First-principles data

When α-tantalum is calculated with revTPSS, the density of states within about 0.2 eV of the Fermi level is 1.292 states/eV per atom, the mean Fermi velocity is 6.121 10⁵ m/s, the shear modulus (Hill average) is 77.87 GPa, the Young's modulus (Hill average) is 208.2 GPa, the elastic constant C11 is 297.6 GPa and the elastic constant C12 is 169.4 GPa. In the lab, it shows a shear modulus of 69 GPa (0 K), a Young's modulus of 186 GPa (body-centered cubic, 298 K), a C11 of 267 GPa (single crystal, 300 K) and a C12 of 161 GPa (bcc, single crystal, 298 K).

We ran r2SCAN on AlIn2BN4 (Cm) and found that its lattice constant a is 11.40 Å, its lattice constant b is 3.190 Å, its lattice constant c is 5.618 Å, its density is 5.831 g/cm³, its mean distance to the nearest neighbour is 1.793 Å and its β of the conventional cell is 115.6 °.

When zirconium disulfide (ZrS2) (P21/c) (-1.2% biaxial strain in the (001) plane) is calculated with MACE-MPA-0+D3(BJ) (machine-learned potential), the volume is 19 Å³ per atom.

When ZrSiS (P4/nmm) is calculated with MACE-MPA-0 (machine-learned potential), the formation energy is -1.2 eV per atom.

We ran revPBE on L12 Fe3Pt (Pm-3m) and found that its elastic Debye temperature is 190.4 K.

We ran PBEsol on an ultrathin sheet of GaAl2In3Se4Te2 (+3% uniaxial strain along a shortest lattice vector, other dimensions held) and found that its electron affinity is 4.2 eV.

When SrCaCu2S4 (P4/mmm) is calculated with LAK (remark: doubtful), the density of states within about 0.2 eV of the Fermi level is 0.249 states/eV per atom.

We ran PBEsol on Ge2SnTiO6 (P4/mmm) and found that its formation energy is -1.5 eV per atom.

We ran RPBE on RuSc (Pm-3m) (on the lattice of ScPt) and found that its elastic constant C44 is 29.01 GPa, its Poisson's ratio (Hill average) is 0.317, its longitudinal speed of sound in a polycrystal is 4.660 km/s, its transverse speed of sound in a polycrystal is 2.411 km/s and its elastic Debye temperature is 304.3 K.

We ran PBE on an ultrathin sheet of SnHfSe2Te2 and found that its lattice constant a is 3.870 Å, its lattice constant b is 7.019 Å, its mean distance to the nearest neighbour is 2.759 Å and its height between the outermost atoms is 3.425 Å.

We ran PW91 on rhombohedral chromium(III) sulfide and found that its calculated smallest direct gap is 0.589 eV. When it is measured, the band gap is 0.98 eV (powder, UV-Vis absorption).

When ZnHgS2 (P3m1) is calculated with PET-OMat-S+D3(BJ) (machine-learned potential), the volume is 23 Å³ per atom.

We ran r2SCAN on MnCaTe2 (C2/m) and found that its hole mass (harmonic mean over directions) is 0.427 m_e and its largest spin moment on one atom is 4.413 μB.

When Ga3NPAs (Cm) is calculated with PBE, the density of states within about 0.2 eV of the Fermi level is 0.014 states/eV per atom.

When cubic LaCoO3 (Pm-3m) is calculated with r2SCAN, the density of states within about 0.2 eV of the Fermi level is 0.746 states/eV per atom, the spin polarisation near the Fermi level is -78.18 % and the largest spin moment on one atom is 1.344 μB.

When Zr3Si5C8 (P3m1) (+2% uniaxial strain along [0001]) is calculated with LDA, the electron effective mass is 0.80 electron masses.

When Sb4GaVO10 (Cm) (-2.4% biaxial strain in the (001) plane, other dimensions held) is calculated with LDA (remark: doubtful), the hole mass (harmonic mean over directions) is 2.776 m_e.

We ran vdW-DF-cx on rhombohedral perovskite lanthanum gallate (started as R-3c) and found that its formation energy is -2.9 eV per atom.

When AgMo (Cmmm) (-1.6% biaxial strain in the (100) plane) is calculated with r2SCAN, the lattice constant a is 3.469 Å, the lattice constant b is 4.004 Å, the lattice constant c is 4.637 Å, the density is 10.51 g/cm³, the mean distance to the nearest neighbour is 2.649 Å and the shortest distance from Mo to its first shell of neighbours is 2.649 Å.

When Pt (Im-3m) is calculated with PBEsol, the density is 21.32 g/cm³, the mean distance to the nearest neighbour is 2.702 Å, the lattice constant a is 3.120 Å and the shortest distance from Pt to another atom is 2.702 Å. Experiment gives Pt (cubic, Fm-3m) a density of 21450 kg/m³ (293 K).

When Al5Lu (P6/mmm) is calculated with LDA (VWN), the density of states within about 0.2 eV of the Fermi level is 0.557 states/eV per atom.

We ran rev-vdW-DF2 on Janus SnSSe (P3m1) and found that its calculated smallest direct gap is 0.806 eV.

We ran MACE-MPA-0+D3(BJ) (machine-learned potential) on Al2InSc2N5 (I4/mmm) (+2% uniaxial strain along [001]) and found that its energy relative to the unstrained cell is 3.826 meV/atom and its uniaxial stress, positive in tension is 5.430 GPa.

We ran HSE06@PBE on SrLi4Te2Br2 (P4/mmm) and found that its calculated smallest direct gap is 3.162 eV.

When Ge3Sn (P-4m2) (-2.4% uniaxial strain along [110]) is calculated with GFN1-xTB (tight binding), the volume is 26 Å³ per atom.

When Gd2SeP (R-3m) (+0.5% biaxial strain in the (0001) plane) is calculated with PBEsol, the magnetic moment is 0.0 μB per atom.

We ran RPBE on cubic VSrO3 and found that its magnetic moment is 0.1 μB per atom.

We ran r2SCAN on SrCu2Sb2 (P4/nmm) (+0.5% biaxial strain in the (001) plane) and found that its lattice constant a is 4.586 Å, its lattice constant c is 10.73 Å, its density is 6.742 g/cm³, its mean distance to the nearest neighbour is 2.787 Å, its shortest distance from Sr to its first shell of neighbours is 3.425 Å and its longest distance from Sr to its first shell of neighbours is 3.927 Å. As measured, unstrained SrCu2Sb2 (CaBe2Ge2-type tetragonal, P4/nmm) has a = 4.516, c = 10.901 Å (300 K, powder XRD).

When BaCuTeF (P4/nmm) is calculated with r2SCAN, the calculated band gap is 1.1 eV. Experimentally, BaCuTeF (P4/nmm) has a band gap of 2.3 eV (298 K, bulk sample).

When aluminum tantalate (AlTaO4) (Cmc21) (+4.5% shear strain between [001] and [010]) is calculated with PBEsol, the energy relative to the unstrained cell is 7.389 meV/atom and the shear stress is 4.411 GPa.

When TiSi2O6 (C222) is calculated with PBEsol, the calculated band gap is 4.2 eV.

When Ga3Al3N5P (Cm) (-1.5% biaxial strain in the (001) plane) is calculated with MACE-MPA-0 (machine-learned potential), the volume is 12 Å³ per atom.